* Y2Bi12O14(TeO3)4TeSe2 in Fmm2, no. 42: r2SCAN+rVV10 bulk modulus K 61 GPa
* Cu3Sn in I4/mmm, no. 139: r2SCAN atomic volume 14.0 Å³/atom [measured: Cu3Sn (Cmcm): volume 14.29 Å³/atom (293 K, diffraction)]